Computed values

Q: What does HSE06 hybrid DFT give for zircon-type ScPO4 (I41/amd) (+0.5% biaxial strain in the (001) plane)?
A: The theoretical smallest direct gap is 7.013 eV.

Task: estimate the revTPSS result for YGa2AlN4 (Pm).
Answer: theoretical smallest direct gap 1.979 eV

Task: estimate the PBE0@PBE result for Pb2AlTaO6 (P4/mmm).
Answer: theoretical smallest direct gap 3.527 eV

Q: What does DFT-LDA give for a two-dimensional crystal of SnSiS2Se2 (biaxially strained in plane by +1.5%) (remark: doubtful: the gap is so narrow that the bands may be crossed or inverted)?
A: The theoretical smallest direct gap is 0.524 eV.

Q: What does GGA-PBEsol give for ZrHf3O8 (Cmmm) (applied [001]–[100] shear of +5.4%)?
A: The theoretical smallest direct gap is 3.543 eV.

Task: estimate the HSE06@PBE result for Ag2TaNbO6 (R3) (biaxial ε∥ = +2%, (0001) plane).
Answer: theoretical smallest direct gap 3.836 eV

Q: What does DFT-LDA give for H4ScNF4 (I4/mcm) (2 GPa)?
A: The theoretical smallest direct gap is 6.011 eV.

Task: estimate the PBE0@PBE result for GaAlO3 (Cm) (uniaxially strained by +4.5% along [100], zero transverse strain).
Answer: theoretical smallest direct gap 5.191 eV
In the lab, GaAlO3 (alloy, R-3c) shows a band gap of 6.45 eV (film, XPS energy-loss onset).

Task: estimate the mBJ result for Cd5ZnS5Se (P3m1) (0.5 GPa).
Answer: theoretical smallest direct gap 2.139 eV

Q: What does HSE06 hybrid DFT give for BaNb2V2O11 (R-3m)?
A: The theoretical smallest direct gap is 3.494 eV.

Task: estimate the GGA-PBE result for MgCdS2 (P3m1).
Answer: theoretical smallest direct gap 2.033 eV

Q: What does PBE+D3 give for cadmium metastannate (CdSnO3) (R32) (biaxial ε∥ = +2%, (11-20) plane) (remark: doubtful: the gap is so narrow that the bands may be crossed or inverted)?
A: The theoretical smallest direct gap is 0.275 eV.
Experimentally, unstrained CdSnO3 (Pnma) has a band gap of 3.0 eV (powder).

Q: What does PBEsol+D3 give for In4P3As (Amm2) (uniaxial strain ε = -1% along [001])?
A: The theoretical smallest direct gap is 0.229 eV.

Task: estimate the HSE06@PBE result for Ga2AlPAs2 (Cm) (biaxial ε∥ = +1%, (001) plane).
Answer: theoretical smallest direct gap 1.977 eV

Q: What does r2SCAN meta-GGA give for B-ditantalum pentoxide?
A: The theoretical smallest direct gap is 3.793 eV.
In the lab, Ta2O5 (Amm2) shows a band gap of 4.0 eV (powder, diffuse reflectance).

Q: What does DFT-LDA give for MgCdZn2Te4 (P3m1)?
A: The theoretical smallest direct gap is 0.775 eV.